Computed values

Compound & Space group & System & Method & Remark & Result & expt. \\
\hline
PdAgGa₂ & #12 & - & DFT-r2SCAN & - & formation energy -0.32 eV per atom & - \\
Li4SeO5 & C2/c & - & DFT-r2SCAN & - & calculated density 3.23 g/cc; formation energy with respect to competing phases -22 meV/atom; atomisation energy per atom 4.04 eV per atom & - \\
ScAsO₄(001) surface & #88 & - & DFT-r2SCAN & - & specific surface energy 0.78 J/m^2 & - \\
Fe9Sn & R-3m & - & DFT-r2SCAN & - & largest atomic magnetic moment 3.17 Bohr magnetons; volume magnetization μ_0M 2.14 T; magnitude of the spin polarisation P at the Fermi energy 29 %; energy of the lowest non-ferromagnetic order relative to the ferromagnetic state 56 meV per magnetic atom & - \\
VWN₃ & #14 & - & DFT-r2SCAN & - & largest atomic magnetic moment 0.43 Bohr magnetons; volume magnetization μ_0M 0.00 T; magnitude of the spin polarisation P at the Fermi energy 0.00 %; energy of the lowest non-ferromagnetic order relative to the ferromagnetic state -7.9 meV per magnetic atom & - \\
Ba₂OsC₂ & #36 & - & DFT-r2SCAN & - & calculated band-gap energy 0.00 eV & - \\
PbPuTe₂ & #166 & - & r2SCAN+rVV10 & - & total magnetic moment per atom 1.50 Bohr magnetons per atom & - \\
Na₂TcPb & #57 & - & DFT-r2SCAN & - & formation energy -0.09 eV per atom & - \\
CoMnFeCrN₄ & #156 & - & DFT-r2SCAN & the magnetic order is undecided & largest atomic magnetic moment 2.64 Bohr magnetons; volume magnetization μ_0M 0.00 T; magnitude of the spin polarisation P at the Fermi energy 0.00 %; energy of the lowest non-ferromagnetic order relative to the ferromagnetic state -2 meV per magnetic atom & - \\
chalcopyrite CuInSe₂ & #122 & - & r2SCAN+rVV10 & - & shear modulus G 23 GPa; Young's modulus 61 GPa & shear modulus 21.81 GPa (polycrystal, 295 K, from pulse-echo speeds of sound), Young's modulus 68.8 GPa (chalcopyrite, ultrasound) \\
Ni₂ZrSn & #225 & - & DFT-r2SCAN & - & calculated density 8.82 g/cc; formation energy with respect to competing phases 73 meV/atom; N(E_F) 0.51 per eV per atom & density 8.82 g/cm³ (MnCu2Al type (Heusler), X-ray density, X-ray powder diffraction) \\
YPt & #221 & - & the RPA on formation and cohesion (on r2SCAN's orbitals) & - & atomisation energy per atom within the random phase approximation (RPA) 6.16 eV per atom; formation energy from exact exchange plus RPA correlation (EXX+RPA) -1.23 eV per atom & YPt (phase not stated): formation enthalpy -208 kJ/mol (298 K, high temperature calorimetry) \\
FeTiO3F & Cc & - & r2SCAN+U & - & cell volume per atom 10.8 Å³ per atom & - \\
Ti3TaC4 & Pm-3m & (100) surface & DFT-r2SCAN & - & specific surface energy 1.75 J/m^2 & - \\
Li3Mg2Hf2O6N & C2/m & - & DFT-HSE06 & - & calculated band-gap energy 3.81 eV & - \\
LaRhCuZn & #51 & - & r2SCAN+rVV10 & - & total magnetic moment per atom 0.00 Bohr magnetons per atom & - \\
ZnGaAlAs2S & Pmn21 & - & DFT-HSE06 & - & calculated smallest valence-to-conduction band separation at the same k-point 1.92 eV; calculated density 4.34 g/cc; formation energy with respect to competing phases 6 meV/atom & - \\
Bi₄TeS₅ & #12 & - & G0W0 with spin-orbit coupling & - & calculated band-gap energy 0.39 eV & - \\
antifluorite Ir₂P & - & - & DFT-r2SCAN & - & calculated band-gap energy 0.00 eV & - \\
MgGeO₂(OH)₂ & #43 & - & HSE06+D3 & - & calculated smallest valence-to-conduction band separation at the same k-point 5.28 eV; calculated density 4.46 g/cc; formation energy with respect to competing phases 24 meV/atom & - \\
ZrNiCu₂ & #59 & - & DFT-r2SCAN & - & formation energy -0.23 eV per atom & - \\
ZrTi2Fe2Rh3Sn3 & P3m1 & - & DFT-r2SCAN & - & calculated density 8.73 g/cc; formation energy with respect to competing phases 28 meV/atom; atomisation energy per atom 5.17 eV per atom; N(E_F) 0.40 per eV per atom & - \\
Fe₃GaO₆ & #148 & - & r2SCAN+U & - & formation energy -1.80 eV per atom & - \\
RhOF & Pnma & - & DFT-r2SCAN & - & formation energy -1.25 eV per atom & - \\